{"formula": "SbGa3P4", "sg": "P3m1", "xc": "PET-OMat-S (machine-learned potential)", "formation enthalpy [eV per atom]": -0.16}
{"formula": "Al4P2AsSb", "sg": "I-4", "xc": "LDA", "formation enthalpy [eV per atom]": -0.43}
{"formula": "rutile GeO2", "sg": "P42/mnm", "xc": "MACE-MPA-0 (machine-learned potential)", "formation enthalpy [eV per atom]": -1.78, "measured": "formation enthalpy = -580.1 kJ/mol (298.15 K)"}
{"formula": "FeCuB2", "sg": "Imm2", "xc": "LDA", "formation enthalpy [eV per atom]": 0.13}
{"formula": "BaCuGaGe2", "sg": "I-4m2", "xc": "rev-vdW-DF2", "remark": "doubtful: it includes the strain energy of another functional's geometry", "formation enthalpy [eV per atom]": -0.35}
{"formula": "chalcopyrite LiGaSe2", "xc": "r2SCAN", "formation enthalpy [eV per atom]": -1.06}
{"formula": "SnPbGeSi", "sg": "I212121", "xc": "PET-OMAD-S (machine-learned potential)", "formation enthalpy [eV per atom]": 0.18}
{"formula": "CaZn4O5", "sg": "I4/mmm", "xc": "OFR2", "remark": "doubtful: it includes the strain energy of another functional's geometry", "formation enthalpy [eV per atom]": -1.68}